First-principles data

Crystal; Symmetry; Case; Functional; Result; measured
L12 Pt3Ag; Pm-3m; -; DFT (PBEsol); V/N 15.3 Å^3/atom; volume = 14.83 Å³/atom (diffraction)
ordered AlP₀.₂₅As₀.₂₅Sb₀.₅; Cm; +2% (100) biaxial strain; DFT (PBEsol); electron band mass 0.11 m_e; -